Crystal  Space group  Case  Method  Remark  Mean atomic volume [Å³ per atom]  measured
PtAu  R-3m  -  optB88-vdW  -  17  -
In2Au3AgCa2  P-4m2  -  r2SCAN  -  21  -
CoBiS  Pmn21  -  r2SCAN-L  -  18  -
Al2Fe3Ti  P4/mmm  -  HSE06  doubtful  12  -
SnCdAsSb  R3m  uniaxially strained by +4.5% along [0001]  PET-OMat-S (machine-learned potential)  -  34  -
ordered Mg0.6Zn0.4O  R-3m  -  LDA  -  9  -
ZrWC2  P-6  -  HSE03  -  12  -
Te2AsPI2  Pm  -  SCAN+rVV10  -  31  -
WYBaNaO6  F-43m  -  r2SCAN  -  14  -
VInCaF6  P312  -  HSEsol  -  18  -
SnCuPdPt  I-4m2  -  r2SCAN  -  15  -
CoNiW2P4  P-3m1  -  PBEsol  -  13  -
Ag2BaGeS2Te2  C2  -  r2SCAN  -  28  -
9R-barium ruthenate  -  -  r2SCAN  -  14  volume 13.78 Å³/atom (diffraction)
Li3AgCl4  R3m  -  r2SCAN  -  22  -
Pt2CaSrGe2Si4  Amm2  -  PBEsol  -  19  -
NbAg3S2TeSe  Cm  -  vdW-DF3-opt1  -  28  -
Pd4Nb  I4/m  -1% (001) biaxial strain  HSE06  -  15  -
Cd2TiSe2S2  Fmm2  -  r2SCAN  -  27  -
CuLaSb  P-6m2  -  PBEsol  -  24  -
Al4PbSb4S  R3m  -  PBEsol  -  30  -
PbCdO3  R-3  -  LDA  -  14  -
AgAlTe2  P3m1  -  r2SCAN+D3(BJ)  -  26  AgAlTe2 (I-42d): volume 29.31 Å³/atom (diffraction)
Ir5Mo  Cmmm  -  HSE12s  -  14  -
Al2ZrSi  Cmcm  -  SCAN  -  17  -
LaCaNaBr6  P3  -  PBEsol  -  27  -
molybdenum phosphide  P-6m2  -  HISS  -  14  volume 14.35 Å³/atom (diffraction)
Pt3Zr2Y  P4/mmm  -  PET-MAD-S 1.6 (machine-learned potential)  -  20  -
CdZn2HgSSe3  Cm  +1.5% (001) biaxial strain  AM05  -  25  -
Ti2ZrGeO8  Pmmm  -  rigid-ion Morse (force field)  -  11  -
Zn2HgCdS4  P3m1  -  Stillinger-Weber (force field)  -  22  -
W3Ta5  P4/mmm  -  PBEsol  -  17  -